Compound	Space group	Case	Functional	Remark	Result	experiment
NaCl-type SrO	-	(110) slab, thickness t = 7.2 Å	r²SCAN	doubtful: it includes the strain energy of another functional's geometry	surface formation energy 1.3 J/m²	-
NiFeI<sub>4</sub>	No. 11	freestanding sheet, layer number N = 1	r²SCAN	-	highest spin moment of any atom 3.516 μB	-
δ-ZnCl<sub>2</sub>	-	-	LAK	doubtful: it includes the strain energy of another functional's geometry	formation enthalpy -1.5 eV atom⁻¹	formation enthalpy -415.1 kJ/mol, or -1.434 eV per atom (at 298 K)
AlPt<sub>2</sub>Mg	No. 4	(001) slab, thickness t = 10.0 Å	r²SCAN	-	surface formation energy 1.3 J/m²	-
SnAl<sub>2</sub>O<sub>5</sub>	No. 63	-	GGA-PBEsol	doubtful	directional harmonic mean hole mass ⟨1/m<sub>h</sub>*⟩⁻¹ 1.602 m_0	-
CdHgS2	P3m1	(11-20) surface, 8.3 Å film	HSE06	-	electron affinity χ 4.2 eV	-
AlRu	No. 166	Sn replacing Al (Sn<sub>Al</sub>), biaxial ε<sub>∥</sub> = -1.5% on (111), doping level 1/16	GGA-PBE	-	density of states within about 0.4 eV of the Fermi energy 0.688 states/eV per atom	-
hcp Hf	P63/mmc	(0001) surface, 22.7 Å film	WC	doubtful: it includes the strain energy of another functional's geometry	surface formation energy 1.8 J/m²	-
ordered Hf<sub>0.5</sub>Zr<sub>0.5</sub>S<sub>2</sub>	No. 7	-	GGA-PBEsol	-	volume per atom 19 Å3/atom	-
B2 ZnMn	-	Cd replacing Zn (Cd<sub>Zn</sub>), 1 of 16 replaced	GGA-PBE	-	cell length a 3.041 Å; average bond length at the dopant site (8 nearest neighbors) 2.713 Å; volume change per atom 1.845 %	-
wurtzite CdTe	No. 186	(11-20) slab, thickness t = 11.7 Å	GGA-PBE	-	calculated band gap E<sub>g</sub> 1.4 eV	CdTe (P63mc): band gap 1.47 eV (film, UV-Vis absorption)
Zn<sub>3</sub>MgS<sub>3</sub>Te	No. 38	-	PBE0@PBE	-	calculated band gap E<sub>g</sub> 2.7 eV	-
WTiN	No. 156	Mo replacing W (Mo<sub>W</sub>), 1 of 9 replaced	GGA-PBEsol	-	density of states within about 0.4 eV of the Fermi energy 0.429 states/eV per atom	-
InAuSe<sub>2</sub>	No. 160	(11-20) slab, thickness t = 6.5 Å	GGA-PBE	-	calculated smallest direct gap 0.358 eV	-
ZnAgZrC<sub>2</sub>	No. 119	(100) slab, thickness t = 6.1 Å	revPBE	-	work function Φ 3.2 eV	-
Hf3ZrSe8	P2/m	sheet, 2 layers	HSE06	-	calculated band gap E<sub>g</sub> 1.0 eV	-
NaLiC2	Imm2	-	HSE06@PBE	-	calculated band gap E<sub>g</sub> 4.7 eV	-
ordered W<sub>0.5</sub>Mo<sub>0.5</sub>Si<sub>2</sub>	No. 65	(010) slab, thickness t = 7.8 Å	GGA-PBEsol	-	surface formation energy 2.7 J/m²	-
SnGe<sub>4</sub>STe<sub>4</sub>	No. 160	(11-20) slab, thickness t = 6.3 Å	GGA-PBEsol	-	surface formation energy 0.4 J/m²	-
ordered Sn<sub>0.5</sub>Si<sub>0.5</sub>O<sub>2</sub>	No. 65	N replacing O (N<sub>O</sub>) (4-fold site), 1 of 16 replaced	GGA-PBEsol	doubtful	highest spin moment of any atom 0.574 μB	-
Bi<sub>2</sub>RuSr	No. 12	neutral missing Ru atom (v<sub>Ru</sub>), 32-atom supercell, referenced to the pure elements	PET-MAD-S 1.6 (machine-learned potential)	-	formation energy -0.5 eV	-
Al3InP4	P-43m	neutral In vacancy, 32-atom cell	GGA-PBEsol	doubtful: the moment doesn't fit the electron count, so bands are partly filled on this k-mesh	net spin magnetization integrated over the cell 1.889 μB; highest spin moment of any atom 0.142 μB	-
CdCl2-type MnCl<sub>2</sub>	-	freestanding sheet, layer number N = 1	rev-vdW-DF2	not the ground state	ionization potential (IP) 6.4 eV	-
NiRuSi<sub>2</sub>	No. 4	-	PET-OMat-S (machine-learned potential)	-	volume per atom 12 Å3/atom	-